Simulation summary

Formula & Space group & System & Functional & Formation energy from the elements [eV per atom] & measured \\
\hline
NaCaTiTaO6 & P-1 & - & r2SCAN & -3.2 & - \\
YRu$_3$B$_2$ & P6/mmm & - & r2SCAN & -0.5 & - \\
In$_3$O & P$\bar{3}$m1 & - & r2SCAN & -0.7 & - \\
MgBeO2 & I-42d & - & r2SCAN & -2.8 & - \\
ordered Sb$_2$Te$_{0.5}$Se$_{2.5}$ & P2$_1$/m & - & r2SCAN+rVV10 & -0.3 & - \\
Mg2TaON2 & P63/mmc & - & r2SCAN & -1.9 & - \\
LiSm$_3$SiSe$_4$S$_3$ & P6$_3$ & - & HSE06 & -1.8 & - \\
Cs$_2$TlAs$_4$P$_3$ & Cc & - & r2SCAN+rVV10 & -0.3 & - \\
Na$_3$Li$_2$Cu$_3$Ti$_4$O$_{12}$ & P$\bar{1}$ & - & r2SCAN+U & -2.5 & - \\
Cd$_3$As$_2$ & P$\bar{4}$m2 & without spin polarization & r2SCAN & -0.1 & Cd3As2 (I41/acd): formation enthalpy -56.01 kJ/mol (emf of a molten-salt cell) \\
Cu3Ga2CrO6 & P63/mcm & - & r2SCAN+U & -1.7 & - \\
ordered Mg$_{0.75}$Hg$_{0.25}$S$_2$ & R$\bar{3}$ & - & r2SCAN+rVV10 & -0.9 & - \\
CdSb$_2$ & P2$_1$/c & - & r2SCAN+rVV10 & 0.0 & - \\
K$_2$TaSbO$_6$ & Fm$\bar{3}$m & - & HSE06 & -2.2 & - \\
YZr$_2$N$_3$ & I4/mmm & - & r2SCAN & -1.9 & - \\
RbAg$_3$Sc$_2$Te$_5$ & Cmcm & - & r2SCAN & -0.9 & - \\
NaBa$_2$Cu$_3$S$_5$ & C2/m & - & r2SCAN & -1.2 & - \\
Cu4Zn5CoS10 & R3m & - & r2SCAN & -0.6 & - \\
Sr$_3$LuBi$_3$ & P2$_1$3 & - & r2SCAN+rVV10 & -1.1 & - \\
TaNiGa & Cmcm & - & r2SCAN & -0.4 & - \\
BiAlSe2 & R-3m & - & r2SCAN & -0.7 & - \\
Cu2Nb4O11 & P21 & - & r2SCAN+U & -2.5 & - \\
Cu$_2$AuTaTe$_4$ & P$\bar{3}$m1 & - & r2SCAN+rVV10 & 0.0 & - \\
CuHg2InS4 & I-42m & - & HSE06 & -0.4 & - \\